Q: What does HSE06 give for Pb on the Al site in elpasolite AlNaRb2F6 (substitution level 1/4)?
A: The calculated maximum bandgap in the neighbourhood of the Fermi energy is 4.354 eV, the calculated HOMO-LUMO gap is 1.500 eV, the total magnetic moment per cell is 1 μ_B and the maximum atom-resolved spin moment is 0.391 μ_B.

Task: estimate the r²SCAN result for the (010) facet of Ga4InPAs4 (Imm2, #44) (6.0 Å slab).
Answer: surface energy γ 0.75 J m⁻²

Task: estimate the PBEsol result for the mercury aluminum tin oxide HgAl2SnO6 (R-3, #148).
Answer: highest Gamma-point phonon wavenumber of the calculated cell 600.7 cm^-1

Q: What does r2SCAN+D3(BJ) give for Te substituting for S (site 1 of 5) in Sn3PtS5Se3 (Pm) (1 in 10)?
A: The a-axis length is 6.427 Å, the b-axis lattice constant is 3.727 Å, the lattice parameter c is 12.07 Å, the mean dopant-site bond length (CN = 3) is 2.856 Å and the relative variation of the volume per atom is 3.313 %.

Q: What does PBEsol give for the Co-Pt-Cu compound Co4Pt2Cu (R-3m, #166)?
A: The calculated E_gap is 0.00 eV.

Q: What does r²SCAN give for Na on the In site in indium phosphide (substitution level 1/16)?
A: The ΔE_sub is 2.50 eV.

Task: estimate the HSE06 result for the neutral In vacancy (site 2 of 6) in In6P2AsSb3 (Pmm2, #25) (24 atoms per supercell, pure elements as reference) (remark: doubtful: it includes the strain energy of another functional's geometry).
Answer: energy of formation 3.19 eV

Task: estimate the HSE06 result for the (010) facet of titanium mercury bromide Ti2HgBr4 (C2/m, #12) (5.2 Å slab).
Answer: calculated smallest direct gap 1.363 eV

Task: estimate the HSE06 result for As substituting for Ge (site 1 of 3) in SnGe7 (R3) (1 in 28).
Answer: electronic density of states near the Fermi level (within about 0.4 eV) 0.202 states/eV per atom

Task: estimate the r²SCAN result for the neutral Y vacancy in lanthanum yttrium lutetium oxide La2YLu3O9 (P3m1, #156) (supercell size: 60 atoms).
Answer: maximum atom-resolved spin moment 0.459 μ_B

Q: What does r²SCAN give for the Ti-Fe-Ir compound Ti2FeIr (P4/mmm, #123)?
A: The net spin moment is 0.18 μB/atom.

Q: What does rev-vdW-DF2 give for the (11-20) surface of In5Te2SeS2 (R-3m) (6.2 Å film) (remark: doubtful: it includes the strain energy of another functional's geometry)?
A: The surface energy γ is 0.39 J m⁻².

Task: estimate the MACE-MPA-0 (machine-learned potential) result for Ru2Cu3Al5 (C2/m).
Answer: ΔE_f -0.39 eV/atom

Q: What does AM05 give for a neutral Ag interstitial in Au-Ag-Zn compound Au12AgZn3 (P4/mmm, #123) (32 atoms per supercell, pure elements as reference) (remark: doubtful: it includes the strain energy of another functional's geometry)?
A: The energy of formation is 2.76 eV.

Task: estimate the r²SCAN result for the (101) facet of Mg2GeSe4 (I-42m, #121) (15.7 Å slab).
Answer: calculated smallest direct gap 2.215 eV
When bulk Mg2GeSe4 (orthorhombic, Pnma) is measured, the band gap is 2.02 eV (single crystal).

Q: What does mBEEF give for the (11-20) facet of Nb3TaC2N2 (P-6m2, #187) (4.5 Å slab)?
A: The electronic density of states near the Fermi level (within about 0.2 eV) is 0.653 states/eV per atom.

Task: estimate the r²SCAN result for the lanthanum rhodium phosphide La3Rh9P2 (P-3m1, #164).
Answer: electronic density of states near the Fermi level (within about 0.4 eV) 0.601 states/eV per atom

Q: What does BLYP give for a neutral Co-on-S antisite in Cs2CoS2F (P-3m1) (24-atom cell)?
A: The total magnetic moment per cell is 5 μ_B and the maximum atom-resolved spin moment is 1.194 μ_B.

Q: What does HISS give for a (010) film of La2OS2 (about 8 Å thick (on the ordered crystal's own axes))?
A: The ionization potential is 5.60 eV.

Q: What does r²SCAN give for Cu substituting for Rh in FeRh2In (Fm-3m) (1 in 16)?
A: The a-axis length is 6.205 Å, the mean dopant-site bond length (CN = 8) is 2.671 Å and the relative variation of the volume per atom is -0.080 %.

Task: estimate the HSE06 result for the cesium copper silver oxide Cs4CuAg3O4 (Fmm2, #42).
Answer: calculated E_gap 2.58 eV

Task: estimate the LDA result for P on the Se site (site 3 of 4) in Ga8Te3Se4S (P1, #1) (substitution level 1/8).
Answer: calculated HOMO-LUMO gap 0.000 eV

Task: estimate the HSE06 result for the (100) surface of alpha-V2O5 (Pmmn) (5.3 Å film).
Answer: calculated E_gap 4.37 eV
When bulk V2O5 (Pmmn) is measured, the band gap is 2.23 eV.

Task: estimate the SevenNet-l3i5 (machine-learned potential) result for B1 zinc sulfide.
Answer: cell volume per atom 16.8 Å^3/atom
As measured, ZnS (10-layer polytype, P63mc) has a volume of 19.76 Å³/atom (diffraction).